OFR2 gives TiAgAl3 (P3m1) (at a pressure of 15 GPa) a volume of 15.8 Å^3/atom.
r²SCAN+D3(BJ) gives C4H12Br4FeAs (F-43m) (at a pressure of 2 GPa) a volume of 13.1 Å^3/atom.
DFT-LDA gives potassium hexafluororuthenate(V) (R-3) a volume of 12.9 Å^3/atom.
HSE06+D3 predicts that hafnium triselenide (Cmcm) ((010) biaxial strain, ε = -0.5%) has a volume of 23.8 Å^3/atom.
HSE12s predicts that IrCo3Ni2 (Amm2) (remark: doubtful: the cell isn't fully relaxed) has a volume of 13.2 Å^3/atom.
DFT (PBEsol) predicts that La4IrO7 (C2/m) (at 6 GPa) has a volume of 14.4 Å^3/atom.
As measured, unstrained Mo3Si (Pm-3n) has a volume of 14.64 Å³/atom (diffraction). DFT (PBEsol) predicts that A15 Mo3Si (Pm-3n) (-4.5% uniaxial strain along [001]) has a volume of 14.0 Å^3/atom.
r2SCAN meta-GGA predicts that Ba6MgHg (I4/mmm) has a volume of 52.6 Å^3/atom.
PET-OMat-S (machine-learned potential) gives SbInO3 (Pnma) a volume of 13.9 Å^3/atom.
r2SCAN meta-GGA predicts that Zr2TiCN2 (P3m1) has a volume of 11.6 Å^3/atom.
PET-MAD-S 1.6 (machine-learned potential) predicts that HgGaSe2 (I4/mcm) has a volume of 24.7 Å^3/atom.
r2SCAN meta-GGA gives La2Cu6Ga (P-3m1) a volume of 17.3 Å^3/atom.
DFT (PBEsol) gives TaAl2 (P6422) a volume of 16.5 Å^3/atom.
HSE06+D3 gives Bi4As2Se3 (P-3m1) (uniaxial strain ε = -0.75% along [1-100]) a volume of 27.8 Å^3/atom.
r2SCAN meta-GGA predicts that Ca3In2Ge4 (C2/m) has a volume of 24.4 Å^3/atom.
In the lab, Ca2IrO4 (P-62m) shows a volume of 11.70 Å³/atom (diffraction). BEEF-vdW gives Ca2IrO4 (I4/mmm) a volume of 13.3 Å^3/atom.
SevenNet-l3i5 (machine-learned potential) predicts that NiPtAg4Cu10 (Pm) (uniaxial strain ε = -1.5% along [001]) has a volume of 13.7 Å^3/atom.
optPBE-vdW predicts that In2Ga5PSb6 (R3m) (at a pressure of 1 GPa) has a volume of 30.2 Å^3/atom.
DFT (PBEsol) predicts that ZrTeSe (P1) (58% unlike-species pairs, P1 ordering) has a volume of 23.3 Å^3/atom.
DFT (PBEsol) gives Cd2SiGeP3Bi (P1) a volume of 24.0 Å^3/atom.
r²SCAN+D3(BJ) gives Sc2S2Se (R-3m) a volume of 22.3 Å^3/atom.
r2SCAN meta-GGA predicts that Mn2RuAuSb2 (P-4m2) has a volume of 20.2 Å^3/atom.
HSE06 hybrid DFT gives BaCaSnO4 (Cmc21) a volume of 15.1 Å^3/atom.
HSE06 hybrid DFT predicts that GeSnSTe (R3m) has a volume of 26.4 Å^3/atom.